Simulation summary

r2SCAN+rVV10 gives magnesium diiodide (space group R-3m) a cell volume per atom of 34.4 Å³ per atom. Experiment gives MgI2 (P-3m1) a volume of 34.18 Å³/atom (150 K, diffraction). GGA-PBEsol predicts that orthorhombic AGS has a cell volume per atom of 21.0 Å³ per atom. When AgGaS2 (I-42d) is measured, the volume is 21.30 Å³/atom (diffraction).